Calculated properties

compound & symmetry & system & method & remark & result & expt. \\
\hline
Pt2GeSi & - & (100) slab, approximately 7 Å in thickness, {110}-oriented in the parent tetragonal frame, tantalum in place of the outermost germanium & PW91 & - & DOS within ~0.2 eV of EF 0.427 states/eV per atom & - \\
WVN2 & Imm2, no. 44 & (1 0 0) facet, thickness t = 8.4 Å & PET-OMat-S (machine-learned potential) & - & surface formation energy 2.61 J/m² & - \\
AuPd & R-3m, no. 166 & substitutional Ag on the Au site (AgAu), +0.8% equibiaxial strain in (0001) ∥ cubic {111}, replacing 1 in every 16 & PBEsol & doubtful & substitutional energy -0.05 eV & - \\
NiPdSi2 & Pmn21, no. 31 & (1 0 0) facet, thickness t = 11.9 Å & PBE & doubtful: it includes the strain energy of another functional's geometry & surface formation energy 1.53 J/m² & - \\
rutile-type SiO2 & - & (0 0 1) facet, thickness t = 12.1 Å & HSE06@PBE & - & theoretical band gap 4.41 eV & bulk SiO2 (P42/mnm): optical gap = 8.75 eV (single crystal, 290 K, optical absorption threshold) \\
AlSb & - & (1 1 0) facet, thickness t = 13.2 Å & r2SCAN & - & theoretical Eg (direct) 1.550 eV & bulk AlSb (F-43m): smallest direct gap = 2.3 eV (300 K) \\
MgBr2 & C2/m, no. 12 & - & MACE-MPA-0+D3(BJ) (machine-learned potential) & - & atomic volume 26.2 A^3/atom & - \\
epsilon-FeSi-type NiSi & - & (0 0 1) facet, thickness t = 8.9 Å & PBE & - & DOS within ~0.2 eV of EF 0.311 states/eV per atom & - \\
Ag3Ca3P2As & P-62m, no. 189 & (10-10) facet, thickness t = 12.1 Å & LDA & - & theoretical band gap 0.00 eV & - \\
TiZrSi2 & Pmn21, no. 31 & (0 1 0) facet, thickness t = 20.1 Å & PBE+rVV10L & - & DOS within ~0.2 eV of EF 0.489 states/eV per atom & - \\
InGaNAs & R3m & (11-20) surface, 7.4 Å film & r2SCAN & - & IP 4.77 eV & - \\
GaAlIn2P2As2 & Fmm2, no. 42 & - & r2SCAN & - & Hill shear modulus 39.14 GPa; Young's modulus E in the Hill approximation 99.25 GPa; enthalpy of mixing ΔH_mix from the Pmm2 end members InGaPAs and InAlPAs 1.066 meV atom⁻¹; VRH Poisson's ratio 0.268; Vickers hardness (empirical model) 5.910 GPa; longitudinal sound velocity vl (polycrystalline) 5.170 km/s & - \\
CuIr & P4/mmm, no. 123 & neutral Ir vacancy (VIr), supercell of 32 atoms & r2SCAN & - & DOS within ~0.4 eV of EF 1.262 states/eV per atom & - \\
Zr2Fe & I4/mcm & (101) surface, 6.3 Å film & r2SCAN & - & surface formation energy 1.94 J/m² & - \\
AlScIn4As6 & P3m1, no. 156 & - & PET-MAD-S 1.6 (machine-learned potential) & - & atomic volume 27.5 A^3/atom & - \\
Al3In2Sb2As3 & Cm, no. 8 & - & r2SCAN & - & theoretical energy gap between occupied and unoccupied states 0.092 eV & - \\
HP3-SiS2 & - & - & PBE & - & a-axis length 5.638 Å; length of lattice vector c 8.716 Å & a = 5.42, c = 8.718 Å (X-ray diffraction) \\
Heusler SnCo2Ti & Fm-3m, no. 225 & - & r2SCAN & - & theoretical band gap 0.00 eV & - \\
Mg3Sn & P63/mmc & - & r2SCAN & - & a-axis length 6.288 Å; length of lattice vector c 5.179 Å & - \\
ZnMg3F8 & C2/m, no. 12 & - & PBEsol & - & bulk modulus B 103 GPa & - \\
omega-Ti & - & (11-20) facet, thickness t = 11.3 Å & PBEsol & - & DOS within ~0.2 eV of EF 1.424 states/eV per atom & - \\
TiWO4 & Pmn21, no. 31 & (1 0 0) facet, thickness t = 8.5 Å & PBEsol & - & DOS within ~0.2 eV of EF 0.408 states/eV per atom & - \\
Ni2CuAl3 & Cmmm & - & EAM (force field) & - & frequency of the lowest Γ-point optical mode (negative values denote imaginary frequencies) -47.60 cm⁻¹ & - \\
Hf2CSi & Pmn21, no. 31 & - & PBEsol & - & a-axis length 3.197 Å; unit-cell parameter b 7.077 Å; length of lattice vector c 5.454 Å; calculated density 10.69 g/cm³; average nearest-neighbor distance 2.348 Å; minimum interatomic distance 2.209 Å & - \\
fluorite-type LuH2 & Fm-3m, no. 225 & (1 1 0) facet, thickness t = 5.3 Å & PBE & - & theoretical band gap 0.00 eV & bulk LuH2 (cubic fluorite, Fm-3m): band gap = 0 eV (metallic, no gap) \\
BaSrTe2O6 & Pm & - & PBEsol & - & heat of formation -2.02 eV per atom & - \\
TiO2 & Pnma, no. 62 & (0 1 0) facet, thickness t = 3.7 Å & PET-MAD-S 1.6 (machine-learned potential) & - & surface formation energy 0.49 J/m² & TiO2 (rutile, P42/mnm): mean surface energy = 2.2 J/m² (surface enthalpy) \\
WMoGe2Si2 & Cmmm & (100) surface, 4.7 Å film & r2SCAN & - & workfunction 4.74 eV & - \\
rocksalt MgS & Fm-3m, no. 225 & - & HSE03 & - & theoretical band gap 3.51 eV & - \\
RuAl2 & P4/mmm & Ga substituting for Al, 1 in 16 & PBEsol & - & a-axis length 4.181 Å; length of lattice vector c 2.839 Å; doped-site bond distance d_avg, averaged over the 10 nearest neighbours 2.762 Å; volume change per atom -0.012 % & - \\
CdO & F-43m & (110) surface, 10.8 Å film & PBEsol & - & EA 5.38 eV & - \\
Al3P2As & - & (100) slab, around 8 Å thick, {110} surface in the parent cubic setting & r2SCAN & - & EA 4.32 eV & - \\